First-principles data

When SBr [Aea2] is calculated with HSE06@PBE, the calculated E_g is 2.89 eV. When HfSnO₄ [Cmmm] is calculated with hybrid DFT (HSE06), the calculated E_g is 4.05 eV. When Ge3Si11 [Imm2] is calculated with GFN1-xTB (tight binding), the calculated E_g is 0.38 eV. When Cr₂CdS₄ thiospinel (spins ferromagnetic) is calculated with hybrid DFT (HSE06), the calculated E_g is 1.98 eV. In experiments on Cr2CdS4 (spinel, Fd-3m), the optical gap is 1.57 eV (absorption edge). We ran DFT (PBE) on TaBiSe₄ [C2/c] and found that its calculated E_g is 0.50 eV. We ran HSE03 on ZrSc₂BaO₆ [P4/mmm] and found that its calculated E_g is 2.22 eV. We ran rev-vdW-DF2 on AlTiGeN [P-6m2] (at 1.5 GPa) and found that its calculated E_g is 0.00 eV. We ran DFT (PBEsol) on ordered W₀.₂₅Mo₀.₇₅S₀.₇₅Se₁.₂₅ [P3m1] (-1.2% biaxial strain in the (0001) plane) and found that its calculated E_g is 0.20 eV. We ran GW (G0W0 from PBEsol) on ordered CdS₀.₅Se₀.₅ [P3m1] and found that its calculated E_g is 1.45 eV. We ran HSE06@PBE on Mg2PBr [R3m] (-3% biaxial strain in the (11-20) plane, other dimensions held) and found that its calculated E_g is 1.10 eV. When ordered Ga₁.₅Al₀.₅O₃ [R3] (+1% biaxial strain in the (0001) plane) is calculated with LAK, the calculated E_g is 3.83 eV. In the lab, Ga1.5Al0.5O3 (alloy, monoclinic beta, C2/m) shows a band gap of 5.15 eV (film, XPS energy loss onset). When ordered W₀.₂₅Mo₀.₇₅Se₂ [P6̄m2] is calculated with rev-vdW-DF2, the calculated E_g is 0.82 eV. We ran PBE0@PBE on ordered Sn₀.₅Ge₀.₅O₂ [Cmmm] and found that its calculated E_g is 3.07 eV. We ran PBE+D3(BJ) on NbWSSe3 [P3m1] (-2% biaxial strain in the (0001) plane) and found that its calculated E_g is 0.00 eV. We ran DFT (PBE) on InScO₃ [R3c] and found that its calculated E_g is 2.58 eV. When AgLaOS [P3m1] is calculated with DFT (PBE), the calculated E_g is 0.17 eV. When TiSSe [C2/m] (on the lattice of HfSSe) is calculated with hybrid DFT (HSE06), the calculated E_g is 0.62 eV. When wurtzite MgTe is calculated with GW (G0W0 from PBEsol), the calculated E_g is 3.48 eV. As measured, MgTe (P63mc) has a band gap of 3.49 eV (β, wurtzite, direct). When AlB3N4 [Imm2] (at 1.5 GPa) is calculated with GFN1-xTB (tight binding), the calculated E_g is 0.92 eV. When Cd₂AgCCl [P4/mmm] (+1.5% shear strain between [100] and [001]) is calculated with DFT (PBE), the calculated E_g is 0.68 eV. When CsCNS [Pnma] (-1% biaxial strain in the (001) plane) is calculated with HSE06@PBE, the calculated E_g is 5.40 eV. When CsO₃Br [R3m] is calculated with DFT (r2SCAN), the calculated E_g is 4.48 eV. We ran DFT (PBEsol) on PtPd2CoSi4 [Pm] and found that its calculated E_g is 0.00 eV. We ran PW91 on LiI [Fm3̄m] and found that its calculated E_g is 4.29 eV. In the lab, LiI (Fm-3m) shows a band gap of 6.1 eV (rock salt, mostly low-temperature values).